Calculated properties

Al$_2$TeSe [P3m1, #156] by GW (G0W0 from HSE06) → calculated minimum direct energy gap 2.731 eV
ScTlSe2 [R-3m] by LDA (remark: doubtful: the gap is so narrow that the bands may be crossed or inverted) → calculated minimum direct energy gap 0.765 eV
CdH$_{12}$TeO$_9$ [R3, #146] by r²SCAN → calculated minimum direct energy gap 4.938 eV
C$_{18}$H$_{10}$Cl$_2$O$_2$S$_2$ [P$\bar{1}$, #2], P = 8 GPa by HSE06+D3 → calculated minimum direct energy gap 1.748 eV; vs experimental value: C18H10Cl2O2S2 (P-1) at ambient pressure: optical gap = 2.08 eV (295 K, optical spectroscopy)